## cubic Cs2SiF6 (space group Fm-3m)
HSE06 results
calculated minimum direct band gap: 9.07 eV
density ρ: 3.69 g/cm3
formation energy with respect to competing phases: -90 meV per atom

## cubic NiRhZnAl (space group F-43m)
r2SCAN results
bulk modulus B: 189 GPa

## cubic Li3CuSiSe4 (space group P-43m)
HSE06 results
calculated E_g: 0.23 eV

## orthorhombic Cs2NaI3 (space group Pnma)
HSEsol results
calculated E_g: 4.63 eV

## orthorhombic KPtCu (space group Cmcm)
r2SCAN results
formation energy: 0.42 eV per atom

## triclinic Na2Pb2Fe5O11 (space group P1)
r2SCAN+rVV10 results
density ρ: 5.67 g/cm3
formation energy with respect to competing phases: 163 meV per atom
E_coh per atom: 4.71 eV per atom

## orthorhombic SrSmFeO4 (space group Aem2)
r2SCAN+U results
remark: 4f moments left out
magnetization M: 0.00 μ_B/atom

## monoclinic LiY4RhSi4 (space group P2_1/m)
r2SCAN results
average volume per atom: 20.2 Å3/atom

## BaZrF6 (space group Fm-3m)
HSE06 results
calculated minimum direct band gap: 9.16 eV
density ρ: 2.90 g/cm3

## orthorhombic CsCdGaS3 (space group P222_1)
r2SCAN results
average volume per atom: 29.8 Å3/atom

## orthorhombic Zr3Ge (space group Cmcm)
r2SCAN results
formation energy: -0.55 eV per atom

## tetragonal KNiCuP2 (space group P4/nmm)
r2SCAN results
average volume per atom: 18.8 Å3/atom

## monoclinic Cd2Pt3O8 (space group C2/m)
r2SCAN results
density ρ: 10.23 g/cm3
E_coh per atom: 4.01 eV per atom

## Y2Pt3Si (space group P-1), compare: mixture
RPBE results
V_0 (RPBE): 19.94 Å3/atom
formation energy computed using the RPBE functional: -1.172 eV per atom

## tetragonal TaIr (space group P4/mmm)
PBE results
density ρ: 19.24 g/cm3
formation energy with respect to competing phases: -11 meV per atom
E_coh per atom: 8.33 eV per atom
DOS(E_F): 0.73 per eV per atom

## monoclinic Cu2SnS3
r2SCAN results
remark: the crystal is unstable
energy liberated on incorporation of O2: 5.81 eV per molecule

## CsAg (space group Pm-3m)
r2SCAN results
density ρ: 4.58 g/cm3
E_coh per atom: 1.67 eV per atom
DOS(E_F): 0.025 per eV per atom

## TiRhPd2 (space group P4/mmm)
r2SCAN results
magnetization M: 0.00 μ_B/atom

## tetragonal RbNiF4 (space group P4/mmm)
r2SCAN+U results
largest atom-resolved magnetic moment: 0.87 μ_B
net magnetization: 0.00 T
energy advantage of parallel spin alignment over the best alternative arrangement: -5 meV per magnetic atom

## cubic AuBe (space group Pm-3m)
PBE results
average volume per atom: 13.0 Å3/atom
measured: AuBe (P213): volume 12.71 Å³/atom (diffraction)

## monoclinic LiBO2
DD-r2SCANH results
calculated E_g: 9.90 eV
measured: optical gap 7.56 eV (vacuum-UV transmission cutoff)

## monoclinic Na2S3O10 (space group C2)
r2SCAN results
average volume per atom: 17.1 Å3/atom

## orthorhombic Rb2Ni3Se4 (space group Fmmm), start: HSE06
GW (G0W0 from HSE06) results
calculated E_g: 2.01 eV

## tetragonal CrV2O3 (space group P4/mmm)
PBE results
shear modulus: 148 GPa
Young's modulus: 369 GPa

## rhombohedral Ba2SbI (space group R-3m)
HSE06 results
calculated minimum direct band gap: 1.57 eV

## cubic LiMgAgSn (space group F-43m)
r2SCAN results
density ρ: 5.56 g/cm3
E_coh per atom: 2.56 eV per atom
DOS(E_F): 0.13 per eV per atom

## tetragonal Rb2CoCrO4 (space group I-4)
r2SCAN results
largest atom-resolved magnetic moment: 2.35 μ_B
net magnetization: 0.09 T
energy advantage of parallel spin alignment over the best alternative arrangement: -110.8 meV per magnetic atom

## tetragonal Ta2Ni2Os (space group I4/mmm)
PBE results
formation energy: -0.33 eV per atom

## monoclinic Tm2O3 (space group C2/m)
HISS results
remark: 4f levels left out
calculated E_g (HISS): 6.65 eV
offset of the lowest direct gap above the band gap calculated with HISS: 0.19 eV
measured: Tm2O3 (Ia-3): band gap 5.48 eV (optical spectra)

## Y2CoRuO6 (space group P21/c)
r2SCAN results
magnetization M: 0.00 μ_B/atom

## Cs2CrP2 (space group P-1)
r2SCAN+rVV10 results
average volume per atom: 31.9 Å3/atom

## tetragonal YOBr (space group P4/nmm)
r2SCAN+rVV10 results
average volume per atom: 20.1 Å3/atom